Computed values

## In1 Ni3 Sc4 (No. 166)
HSE06 results
remark: without LO-TO splitting
top zone-centre optical mode: 256 cm⁻¹

## carbon tetrafluoride (No. 15), at p = 4 GPa
HSE06+D3 results
remark: without LO-TO splitting
top zone-centre optical mode: 1356 cm⁻¹

## Hg8 S6 Se1 Te1 (No. 6)
PET-OMAD-S (machine-learned potential) results
remark: without LO-TO splitting
top zone-centre optical mode: 278 cm⁻¹

## Co2 Fe3 Mn1 Pt4 (No. 25)
PET-OMat-S (machine-learned potential) results
remark: without LO-TO splitting
top zone-centre optical mode: 250 cm⁻¹

## Fe1 Ge1 Ni6 (No. 123)
PBEsol results
remark: without LO-TO splitting
top zone-centre optical mode: 292 cm⁻¹

## C8H18N2O4 (C2/m)
PET-OMat-S+D3(BJ) (machine-learned potential) results
remark: without LO-TO splitting
top zone-centre optical mode: 3076 cm⁻¹

## rhombohedral barium titanate
PBEsol results
remark: without LO-TO splitting
top zone-centre optical mode: 518 cm⁻¹
observed: highest zone-centre phonon 522 cm⁻¹ (single crystal, Raman scattering)

## MoSiC2 (P-4m2), at 5 GPa
LDA results
remark: without LO-TO splitting
top zone-centre optical mode: 747 cm⁻¹

## Ag1 Mn1 S4 Ti1 (No. 74)
PBEsol results
remark: without LO-TO splitting
top zone-centre optical mode: 392 cm⁻¹

## ordered Sn0.5Si0.5C (No. 160)
r2SCAN+rVV10 results
remark: without LO-TO splitting
top zone-centre optical mode: 876 cm⁻¹

## Mo2SSe3 (P3m1), +3% biaxial strain in the (0001) plane, other dimensions held
rev-vdW-DF2 results
remark: without LO-TO splitting
top zone-centre optical mode: 409 cm⁻¹

## ordered Ge1.5Si1.5N4 (No. 146)
PET-OMat-S (machine-learned potential) results
remark: without LO-TO splitting
top zone-centre optical mode: 880 cm⁻¹

## Ag1 F1 Pb1 Te1 (No. 129)
SevenNet-l3i5 (machine-learned potential) results
remark: without LO-TO splitting
top zone-centre optical mode: 195 cm⁻¹

## Ag1 Al1 Ga4 Se8 (No. 111)
MACE-MPA-0+D3(BJ) (machine-learned potential) results
remark: without LO-TO splitting
top zone-centre optical mode: 349 cm⁻¹

## HfNbSe4 (P-3m1)
rVV10 results
remark: without LO-TO splitting
top zone-centre optical mode: 269 cm⁻¹

## Co2 Sc2 Zr3 (No. 12)
PBEsol results
remark: without LO-TO splitting
top zone-centre optical mode: 218 cm⁻¹